DFT results

OFR2 predicts that monoclinic scandium indium gallium sulfide Sc6In2GaS3 (C2/m, no. 12) has an average volume per atom of 19.9 Å³ per atom.
As measured, unstrained CuSbS2 (Pnma) has a volume of 20.69 Å³/atom (diffraction). r2SCAN+D3(BJ) gives chalcostibite copper antimony disulfide (+3.6% uniaxial strain along [100]) an average volume per atom of 20.8 Å³ per atom.
hybrid DFT (HSE06) predicts that trigonal Ge2SiC (P3m1, no. 156) has an average volume per atom of 16.1 Å³ per atom.
SOGGA predicts that orthorhombic strontium palladium platinum oxide SrPdPt2O6 (Cmmm, no. 65) (+3% biaxial strain in the (100) plane) has an average volume per atom of 12.5 Å³ per atom.
rVV10 predicts that triclinic PoSe2 (P-1, no. 2) has an average volume per atom of 29.8 Å³ per atom.
hybrid DFT (HSE06) predicts that hexagonal Gd2Cu2GeSn (P-6m2, no. 187) has an average volume per atom of 21.2 Å³ per atom.
r2SCAN+SOC gives rhombohedral ZnIn4N4S (R3m, no. 160) (-2% biaxial strain in the (0001) plane) an average volume per atom of 15.9 Å³ per atom.
PET-OMat-S (machine-learned potential) predicts that trigonal Cs3F2Br (P-3m1, no. 164) (-3% biaxial strain in the (10-10) plane) has an average volume per atom of 33.6 Å³ per atom.